Calculated properties

crystal	space group	functional	volume [Å³ per atom]	expt.
BeBr2	Ibam	PET-OMATPES (a learned potential that was trained on r²SCAN), at its own relaxed structure and not DFT's	28.4	volume 26.77 Å³/atom (diffraction)
bixbyite In2O3	-	r²SCAN	13.1	volume 12.94 Å³/atom (diffraction)
FeSi-type OsSi	-	r²SCANh	13.3	volume 13.22 Å³/atom (diffraction)
α-Ta2C	-	HSE	13.7	volume 13.77 Å³/atom (293 K, diffraction)
diaspore (AlO(OH))	Pnma	HSE	7.3	volume 7.38 Å³/atom (diffraction)
tetragonal Mn2B	I4/mcm	PBE+D3	8.7	volume 9.29 Å³/atom (diffraction)
tetragonal Mo5Si3	I4/mcm	PET-OMat (a learned potential that was trained on PBE), at its own relaxed structure and not DFT's	14.4	volume 14.17 Å³/atom (diffraction)
MnGa4	Im-3m	GGA-PBE	17.5	-
orthorhombic PtGe	-	PET-MAD (a learned potential that was trained on r²SCAN), at its own relaxed structure and not DFT's	16.4	volume 16.08 Å³/atom (diffraction)
chalcopyrite MgSiP2	-	vdW-DF2	22.0	volume 20.65 Å³/atom (diffraction)
scheelite-type PbMoO4	-	GGA-PBEsol	14.7	volume 14.88 Å³/atom (diffraction)
Ba3Bi2TeO9	P-3c1	vdW-DF3-opt2	16.5	volume 16.41 Å³/atom (diffraction)
lacunar spinel GaNb4S8	-	vdW-DF3-opt2	19.1	volume 19.14 Å³/atom (293 K, diffraction)
C14 ScFe2	-	PET-OMATPES (a learned potential that was trained on r²SCAN), at its own relaxed structure and not DFT's	14.6	ScFe2 (Fd-3m): volume 14.53 Å³/atom (diffraction)
rock-salt LiBr	-	r²SCAN, at 300 K with vibrations	21.7	volume 20.81 Å³/atom (diffraction)
orthorhombic K3SbS4	-	optB88-vdW	28.6	volume 29.12 Å³/atom (diffraction)
HoNiSb	F-43m	PBE0	20.7	volume 20.46 Å³/atom (diffraction)
inverse perovskite LiBaF3	-	r²SCAN0	12.4	-
Ag	Fm-3m	rev-vdW-DF2	17.3	volume 16.87 Å³/atom (diffraction)
hematite (Fe2O3)	-	optB86b-vdW	9.8	volume 10.06 Å³/atom (diffraction)
CsCeCdSe3	Cmcm	r²SCAN+rVV10	32.9	volume 32.91 Å³/atom (153 K, diffraction)
LuCo3B2	P6/mmm	GGA-PBE	10.6	volume 10.77 Å³/atom (diffraction)
ThOS	P4/nmm	vdW-DF3-opt2	17.6	volume 17.66 Å³/atom (diffraction)
cubic Laves phase LuAl2	Fd-3m	vdW-DF2	19.9	-